Q: What does r2SCAN meta-GGA give for monoclinic ordered Al0.25Ga0.75P0.5Sb0.5 [Pm, #6]?
A: The formation energy per atom is -0.3 eV/atom.

Q: What does AM05 give for monoclinic K3Co2BiO6 [C2/m, #12] (remark: not the ground state)?
A: The DOS within ~0.4 eV of E_F is 0.564 states/eV per atom, the electron spin polarization in an energy window around E_F is -94.63 % and the largest local spin magnetic moment μ_spin is 2.579 μB.

Q: What does BEEF-vdW give for monoclinic La3Y2LuSe3S3 [Cm, #8]?
A: The formation energy per atom is -2.0 eV/atom.

Q: What does HSE06 hybrid DFT give for tetragonal BaPdSnSi2 [I4mm, #107] (+3% [001]/[110] shear strain)?
A: The calculated E_g is 0.0 eV.

Q: What does rVV10 give for trigonal Mo3S2Se4 [P-3m1, #164] (remark: without LO-TO splitting)?
A: The maximum zone-center phonon frequency (no LO-TO splitting) is 365 1/cm.

Q: What does r2SCAN+SOC give for Sc2AlIn [Fm-3m] (on the lattice of Sc2ZnIn)?
A: The DOS within ~0.2 eV of E_F is 0.453 states/eV per atom and the mean Fermi velocity ⟨v_F⟩ is 2.886 10⁵ m/s.

Task: estimate the DD-RSH-CAM result for 33R-SiC (+1.5% biaxial strain parallel to (0001)) (remark: doubtful: the result may have an error that comes from the set-up or the analysis).
Answer: calculated E_g 4.0 eV
As measured, unstrained SiC (33R, R3m) has a band gap of 3.0 eV (4.2 K).

Q: What does MEAM (force field) give for orthorhombic Ti5Pd [Cmmm, #65] (under uniaxial strain of +3% in the [100] direction, other dimensions fixed)?
A: The wavenumber of the lowest-lying optical phonon at the Brillouin zone centre (negative if imaginary) is 65.73 1/cm.

Q: What does SevenNet-l3i5 (machine-learned potential) give for trigonal ZnAgCu [P3m1, #156]?
A: The volume per atom is 15 Å³/atom.

Task: estimate the DFT (PBEsol) result for cubic N2H8AtCl [F-43m, #216].
Answer: volume per atom 12 Å³/atom

Q: What does DFT (PBEsol) give for trigonal In2GaAs3 [P3m1, #156] (at the lattice parameters of In2GaP3)?
A: The wavenumber of the lowest-lying optical phonon at the Brillouin zone centre (negative if imaginary) is 21.34 1/cm.

Q: What does PET-OMat-S (machine-learned potential) give for rhombohedral Al3B4N7 [R3m, #160] (at 2.5 gigapascals)?
A: The volume per atom is 8 Å³/atom.

Q: What does DFT-LDA give for monoclinic ScPS2Se2 [C2, #5]?
A: The average electron effective mass is 0.73 m_e.

Task: estimate the HSE06 hybrid DFT result for tetragonal ordered In0.4Ga0.4Al0.2As [I-4m2, #119] (-0.8% biaxial strain parallel to (001)) (remark: without LO-TO splitting).
Answer: maximum zone-center phonon frequency (no LO-TO splitting) 375 1/cm

Task: estimate the DFT-LDA result for tetragonal Ir3CuAl4 [P4/mmm, #123] (remark: doubtful: it includes the strain energy of another functional's geometry).
Answer: formation energy per atom -0.8 eV/atom

Task: estimate the DFT (PBEsol) result for tetragonal ordered In0.4Ga0.6As0.8Sb0.2 [I-4m2, #119].
Answer: bulk modulus B 59 GPa

Task: estimate the r2SCAN meta-GGA result for monoclinic AlNbO4 [P2/c, #13] (+2% (100) biaxial strain, out-of-plane dimension fixed).
Answer: mean distance to the closest neighbouring atom 1.911 Å, minimum distance from O to its nearest neighbors 1.905 Å and largest O–ligand distance in the first coordination shell 2.178 Å

Task: estimate the HSE06 hybrid DFT result for CdPO2Cl [P21/m].
Answer: calculated E_g 3.2 eV

Q: What does DFT-LDA give for trigonal TiPtTe4 [P-3m1, #164]?
A: The volume per atom is 25 Å³/atom.

Task: estimate the r2SCAN meta-GGA result for rhombohedral SrSbO3 [R-3, #148].
Answer: average electron effective mass 0.39 m_e

Task: estimate the PET-OMat-S (machine-learned potential) result for rhombohedral MnMoF6 [R-3, #148] (remark: without LO-TO splitting).
Answer: maximum zone-center phonon frequency (no LO-TO splitting) 615 1/cm

Task: estimate the DFT (PBEsol) result for cubic Cu3N (uniaxially strained by +3% along [111]).
Answer: volume per atom 14 Å³/atom
Experiment gives unstrained Cu3N (Pm-3m) a volume of 13.87 Å³/atom (diffraction).

Task: estimate the DFT (PBEsol) result for trigonal InGaTe [P3m1, #156] (uniaxially strained by +2% along [0001]) (remark: without LO-TO splitting).
Answer: maximum zone-center phonon frequency (no LO-TO splitting) 141 1/cm

Q: What does r2SCAN meta-GGA give for rhombohedral ordered CoPSe0.25S0.75 [R3, #146] (+2.4% biaxial strain parallel to (10-10))?
A: The volume per atom is 14 Å³/atom.